(100) tetragonal cadmium magnesium selenide Cd2MgSe3 surface (space group No. 119), 10.7 Å thick layer | PBEsol | ionization potential: 5.84 eV
diamond-cubic germanium (space group No. 227) | PBE | a-axis lattice constant: 5.759 angstrom | crystallographic density Dx: 5.050 g/cm^3 | mean nearest-neighbor separation: 2.494 angstrom | smallest separation between two non-hydrogen atoms: 2.494 angstrom [experiment: a = 5.657 Å (diamond), density = 5.32 g/cm³ (α)]
Mn2PAsS6 (space group Cm), sheet, 1 layer | PBE+D2 | maximum local spin moment: 1.909 μ_B
w-boron nitride (space group No. 186), point defect O_N, 1 out of 18 | PBE+D3 (remark: doubtful: it includes the strain energy of another functional's geometry) | ΔE_sub: 3.32 eV
Cd2PI (space group P3m1), (11-20) surface, 8.7 Å film | PBEsol | ionization potential: 5.29 eV
rhombohedral SnSi6C7 (space group No. 160), point defect P_C (site 4 of 7), x_P = 14.3% | LDA (remark: doubtful) | net spin magnetisation per cell: 0.000 μ_B | maximum local spin moment: 0.000 μ_B
monoclinic WMo3S4Se4 (space group No. 6) | rev-vdW-DF2 | a-axis lattice constant: 5.598 angstrom | unit-cell parameter b: 3.234 angstrom | c-axis lattice parameter: 12.74 angstrom
monoclinic In6S7 (hexaindium heptasulfide) (space group No. 11) | PBEsol | average volume per atom: 22.6 Å3/atom [experiment: volume = 22.86 Å³/atom (diffraction)]
(001) monoclinic copper zinc sulfide CuZnS4 surface (space group No. 14), 5.9 Å thick layer | PBEsol (remark: doubtful: it includes the strain energy of another functional's geometry) | γ_surf: 0.41 J/m2
Cu3Au-type PtCu3 | PBE | a-axis lattice constant: 3.727 angstrom [experiment: a = 3.682 Å (ordered Cu3Au type)]
BiSbSeTe2, neutral Te vacancy (site 3 of 4) in a sheet, 20-atom cell, from the pure elements | PBEsol+D3(BJ) (remark: doubtful: it includes the strain energy of another functional's geometry) | formation energy: 1.68 eV
monoclinic CuAlSi2O6 (space group No. 15), point defect Hg_Al, 1 out of 4 | AM05 (remark: doubtful: the moment doesn't fit the electron count, so bands are partly filled on this k-mesh) | net spin magnetisation per cell: 0.794 μ_B | maximum local spin moment: 0.314 μ_B